Q: What does rVV10 give for NS2 in P-1, No. 2 (at 4.5 GPa)?
A: The volume is 16 Å³/atom.

Task: estimate the HISS result for CO2 in P42/mnm, No. 136 (at 2 GPa).
Answer: theoretical band gap 9.5 eV

Task: estimate the r²SCAN result for Al5Ga3N8 in C222 (-1.5% uniaxial strain along [100]).
Answer: energy relative to the unstrained cell 3.327 meV/atom and uniaxial stress, positive in tension -8.065 GPa

Task: estimate the HSE06 result for CaGeF6 in P-31c, No. 163 (remark: doubtful: it includes the strain energy of another functional's geometry).
Answer: energy of formation -3.2 eV/atom

Q: What does PBEsol+DMFT give for TiRuAl3 in P3m1, No. 156?
A: The theoretical band gap is 0.0 eV.

Q: What does HSE06 give for CuMnO2 in P-1?
A: The lattice constant a is 2.879 Å, the lattice constant b is 3.176 Å, the lattice constant c is 5.892 Å, the density is 5.357 g/cm³, the mean distance to the nearest neighbour is 1.861 Å and the shortest distance from Mn to its first shell of neighbours is 1.917 Å.
When it is measured, a = 5.575, b = 2.88, c = 5.893 Å (triclinic distorted delafossite, C-1 setting, 2 K, neutron powder diffraction, on the paper's own axes). When CuMnO2 (crednerite, C2/m) is measured, the density is 5.34 g/cm³.

Q: What does rVV10 give for C16H4I4P4 in P-1 (at 1.5 GPa)?
A: The hole mass (harmonic mean over directions) is 1.179 m_e.

Task: estimate the r²SCAN result for Sc3Ag3VSe8 in R-3m, No. 166.
Answer: energy of formation -1.1 eV/atom

Q: What does HSE06 give for Ta3Zr2Fe2 in C2/m, No. 12 (+2.4% biaxial strain in the (001) plane, other dimensions held)?
A: The density of states within about 0.2 eV of the Fermi level is 0.610 states/eV per atom, the energy relative to the unstrained cell is 23.27 meV/atom and the mean in-plane stress, positive in tension is 8.305 GPa.

Q: What does HSE06 give for BaHfSb2O8 in C2/m, No. 12 (+0.75% biaxial strain in the (001) plane) (remark: doubtful)?
A: The hole mass (harmonic mean over directions) is 4.027 m_e.

Q: What does PET-OMAD-S (machine-learned potential) give for ScAgZn4 in P63mc?
A: The shear modulus (Hill average) is 29.99 GPa, the Young's modulus (Hill average) is 81.23 GPa, the elastic constant C11 is 137.9 GPa, the elastic constant C12 is 82.92 GPa, the elastic constant C13 is 62.23 GPa and the elastic constant C33 is 145.6 GPa.

Task: estimate the PBEsol result for CsBe4P3 in P4/mmm, No. 123.
Answer: volume 17 Å³/atom

Task: estimate the HSE06 result for ordered ZrPtSn0.25Ge0.25Si0.5 in Pm, No. 6 (+2.4% uniaxial strain along [001], other dimensions held).
Answer: mean distance to the nearest neighbour 2.655 Å, shortest distance from Ge to its first shell of neighbours 2.659 Å and longest distance from Ge to its first shell of neighbours 2.774 Å

Q: What does PBEsol give for CaNb2S6 in C2/m, No. 12 (-2% uniaxial strain along [100])?
A: The energy relative to the unstrained cell is 1.241 meV/atom and the uniaxial stress, positive in tension is -0.782 GPa.

Q: What does rev-vdW-DF2 give for ScB3N4 in Cm (remark: doubtful: the gap is so narrow that the bands may be inverted)?
A: The mean electron mass is 0.45 m_e.

Q: What does rev-vdW-DF2 give for orthorhombic SiSe2 in Ibam (+3% biaxial strain in the (001) plane, other dimensions held) (remark: without LO-TO splitting)?
A: The top optical phonon is 486 cm-1.
Experimentally, unstrained SiSe2 (bulk chain structure of edge-sharing tetrahedra, Ibam) has a highest zone-centre phonon of 515 cm⁻¹ (Raman).

Q: What does PET-OMat-S (machine-learned potential) give for V2Se3 in P-31c, No. 163 (remark: without LO-TO splitting)?
A: The top optical phonon is 278 cm-1.

Task: estimate the r²SCAN result for Ti3Ag2Al in P4/mmm, No. 123.
Answer: density 6.472 g/cm³, mean distance to the nearest neighbour 2.819 Å, lattice constant a 2.838 Å, lattice constant c 12.30 Å and mean distance from the Ag site to its 12 nearest neighbours 2.883 Å

Q: What does PET-OMAD-S (machine-learned potential) give for NaCuI6 in P-1, No. 2 (on the lattice of NaAuI6)?
A: The shear modulus (Hill average) is 3.63 GPa, the Young's modulus (Hill average) is 9.21 GPa, the Poisson's ratio (Hill average) is 0.268, the longitudinal speed of sound in a polycrystal is 1.637 km/s, the transverse speed of sound in a polycrystal is 0.921 km/s and the elastic Debye temperature is 88.37 K.

Task: estimate the MACE-MPA-0 (machine-learned potential) result for PdCo2Ge2 in P4/mbm.
Answer: shear modulus (Hill average) 50.53 GPa, Young's modulus (Hill average) 136.8 GPa, elastic constant C11 232.3 GPa, elastic constant C12 151.8 GPa, elastic constant C13 96.68 GPa and elastic constant C33 246.5 GPa

Task: estimate the TPSS result for ordered Mg2Zn0.5Hg0.5As2 in P3m1, No. 156 (-1.5% uniaxial strain along [0001]).
Answer: onset of strong absorption (10 per μm) 1.422 eV, reflectance at 589 nm 43.83 %, refractive index at 589 nm 4.407, extinction coefficient at 589 nm 1.466, refractive index at 193 nm 0.913 and extinction coefficient at 193 nm 2.390

Q: What does LDA give for UAsSe in I4/mmm, No. 139?
A: The density of states within about 0.2 eV of the Fermi level is 1.938 states/eV per atom, the spin polarisation near the Fermi level is 72.80 % and the largest spin moment on one atom is 1.811 μB.
In experiments on UAsSe (ZrSiS type, P4/nmm), the ordered moment is 1.5 μB (for U).

Q: What does r²SCAN give for BaLa2Nb2O9 in I4/mmm, No. 139 (-1% uniaxial strain along [100])?
A: The volume is 14 Å³/atom.

Task: estimate the LAK result for RbOsF6 in R-3m, No. 166.
Answer: net moment 0.4 μB/atom